DFT results

compound; symmetry; system; method; volume [Å³ per atom]; observed
Ni5Fe2; R-3m; -0.75% biaxial strain in the (11-20) plane; MACE-MPA-0 (machine-learned potential); 11.2; -
AlIn2As2Sb; Imm2; +2.4% uniaxial strain along [001]; LDA; 27.6; -
Ti3ZrSi8; Amm2; +1.5% uniaxial strain along [100]; PET-MAD-S 1.6 (machine-learned potential); 14.9; -
AlGa6InN8; P-42m; -; MACE-MPA-0+D3(BJ) (machine-learned potential); 11.7; -
GaCd3C; Pm-3m; -; PET-OMat-S (machine-learned potential); 20.4; -
Al2GaBN4; Cm; -; GGA-PBE; 9.8; -
Al3Pt2; P-3m1; at 4 GPa; MEAM (force field); 15.9; -
SnTlLiSb2; P-4m2; -; GGA-PBE; 35.7; -
NaCl-type cadmium(II) sulfide; -; -; GGA-PBEsol; 19.7; CdS (F-43m): volume 24.81 Å³/atom (diffraction)
Pt3Co3Fe2; P4mm; +0.5% uniaxial strain along [100]; PET-OMat-S (machine-learned potential); 13.0; -
Pd2Pt; Cmcm; at 8 GPa; GGA-PBEsol; 14.2; -
NiCo3Si8; C2/m; +0.8% biaxial strain in the (100) plane; PET-OMat-S (machine-learned potential); 13.0; -